Simulation summary

compound; space group; case; method; remark; result; measured
Sr2CuInO3Te; P4/nmm; -; HISS+SOC; -; computed bandgap energy 1.4 eV; -
tetragonal ZrInZn2; P4/mmm, No. 123; -; LAK; -; computed bandgap energy 0.0 eV; -
trigonal TaZr2W3C3; P3m1, No. 156; -; PET-OMat-S (machine-learned potential); -; volume 14 Å^3/atom; -
cubic ordered RbCl0.25Br0.75; Pm-3m, No. 221; uniaxial [110] strain of +2.4%; PBEsol; without LO-TO splitting; highest phonon wavenumber at q = 0 (without LO–TO splitting) 98 cm⁻¹; -
tetragonal BaAu2BAs; I4mm, No. 107; -; optB86b-vdW; -; computed bandgap energy 0.0 eV; -
tetragonal Ba2As; I4/mmm, No. 139; +3% equibiaxial strain in (100), other strain components zero; MS-B86bl; -; computed bandgap energy 0.0 eV; -
CsGaTe2; P-1; -; r²SCAN; -; "v_L (polycrystal) 1.923 km s⁻¹; aggregate shear-wave velocity V_S 0.938 km s⁻¹; Debye characteristic temperature from elastic data 89.93 K"; -
trigonal BaMgCu2P2; P-3m1, No. 164; -; r2SCAN+SOC; doubtful: it includes the strain energy of another functional's geometry; formation energy from the elements -0.7 eV per atom; -
cubic Co8N; Fm-3m, No. 225; +3% shear, axes [001] and [110]; r²SCAN; -; "density of states N(E) averaged over approximately E_F ± 0.2 eV 0.765 states/eV per atom; spin polarization P close to the Fermi level -68.14 %; largest local spin magnetic moment μ_spin 2.092 Bohr magnetons; energy relative to the unstrained structure 3.532 meV/atom; tangential stress 3.689 GPa"; -
trigonal MgCd2Zn3S6; P3m1, No. 156; -; HSE06; -; "computed lowest direct band-gap energy E_dir 2.578 eV; hole effective mass m_h* harmonically averaged over directions 0.624 m_e"; -
orthorhombic HfTaW2Si2; Fmm2, No. 42; -; MS-B86bl; -; formation energy from the elements -0.3 eV per atom; -
tetragonal Ta2SiP; P4mm, No. 99; at the lattice parameters of W2SiP; PBEsol; -; "density of states N(E) averaged over approximately E_F ± 0.2 eV 0.424 states/eV per atom; mean Fermi velocity ⟨v_F⟩ 4.723 10⁵ m/s; free-carrier plasma energy averaged over all directions 4.767 eV; in-plane Drude plasma frequency 5.371 eV; c-axis unscreened plasma energy 3.236 eV; bulk resistivity × MFP, directional mean 11.80 10⁻¹⁶ Ω m²"; -
tetragonal BaMgGa3; I-4m2, No. 119; -; HSE06; -; "density of states N(E) averaged over approximately E_F ± 0.2 eV 0.289 states/eV per atom; modulus of rigidity (Hill average) 35.39 GPa; Hill-averaged Young's modulus 84.11 GPa; second-order elastic constant C11 79.75 GPa; second-order elastic constant C12 28.82 GPa; second-order elastic constant C13 26.66 GPa"; -
tetragonal TaPO5; P4/nmm, No. 129; -; HSE12s; -; computed bandgap energy 5.7 eV; -
rhombohedral Zn2Cd3S3Se2; R3m, No. 160; -; PBEsol; without LO-TO splitting; highest phonon wavenumber at q = 0 (without LO–TO splitting) 317 cm⁻¹; -
cubic Ca2ZnGa; Fm-3m, No. 225; -; PBEsol+D3; without LO-TO splitting; highest phonon wavenumber at q = 0 (without LO–TO splitting) 200 cm⁻¹; -
orthorhombic MnCd3O4; Pmmm, No. 47; -; MS-PBEl; doubtful: it includes the strain energy of another functional's geometry; formation energy from the elements -1.0 eV per atom; -
tetragonal LaTi2Ni; P4/mmm, No. 123; at the lattice parameters of LaSc2Ni; BEEF-vdW; -; softest optical mode frequency at q = 0 (negative if unstable) 26.44 cm⁻¹; -
triclinic CsLiTeBr5Cl; P1, No. 1; -; PBEsol; -; computed bandgap energy 2.7 eV; -
cubic ZnCo2Ga; Fm-3m, No. 225; -; HSE06; -; "density of states N(E) averaged over approximately E_F ± 0.2 eV 0.282 states/eV per atom; mean Fermi velocity ⟨v_F⟩ 7.349 10⁵ m/s"; -
cubic Hf3ZrCN3; Pm-3m, No. 221; -; LDA; -; "Poisson's ratio (Voigt–Reuss–Hill average) 0.232; v_L (polycrystal) 6.670 km s⁻¹; aggregate shear-wave velocity V_S 3.939 km s⁻¹; Debye characteristic temperature from elastic data 576.7 K"; -
CsCl-type iron monosilicide; -; P = 9 GPa; MS2; -; volume 10 Å^3/atom; -
tetragonal Ti3Pt2Ga; P4/mmm, No. 123; -; PBEsol; -; "softest optical mode frequency at q = 0 (negative if unstable) 68.86 cm⁻¹; phonon-limited basal-plane resistivity at room temperature 27.07 uOhm cm; phonon resistivity ρ_ph parallel to c at room temperature 25.94 uOhm cm; electron-phonon coupling constant λ 0.456; mean free path of electrons at room temperature 3.634 nm"; -
monoclinic Hg2Zn2Se3Te; Cm, No. 8; +2.4% biaxial strain parallel to (001); PET-MAD-S 1.6 (machine-learned potential); without LO-TO splitting; highest phonon wavenumber at q = 0 (without LO–TO splitting) 201 cm⁻¹; -
hexagonal Mn6SiGe2; P-62m, No. 189; -; HSE06; doubtful; formation energy from the elements -0.1 eV per atom; -
orthorhombic Ni2PdInSn2; Imma, No. 74; -; PBEsol; -; volume 18 Å^3/atom; -
cubic manganese monotelluride; F-43m, No. 216; -; PET-OMat-S (machine-learned potential); -; volume 32 Å^3/atom; MnTe (P63/mmc): volume 25.08 Å³/atom (diffraction)
trigonal WTaC2; P-3m1, No. 164; -; PBEsol; -; volume 11 Å^3/atom; -
2H-YCuO2; -; -1.6% biaxial strain parallel to (10-10); r²SCAN; without LO-TO splitting; highest phonon wavenumber at q = 0 (without LO–TO splitting) 769 cm⁻¹; -
WOCl4; I4; -1% biaxial strain in the (001) plane; rVV10; -; softest optical mode frequency at q = 0 (negative if unstable) 89.17 cm⁻¹; -
RbKLi2Se2; P4mm; -1.5% biaxial strain in the (110) plane; HSE06; -; computed lowest direct band-gap energy E_dir 3.499 eV; -
rhombohedral Pb3ZnSTe3; R3m, No. 160; -; LDA; doubtful: it includes the strain energy of another functional's geometry; formation energy from the elements -0.2 eV per atom; -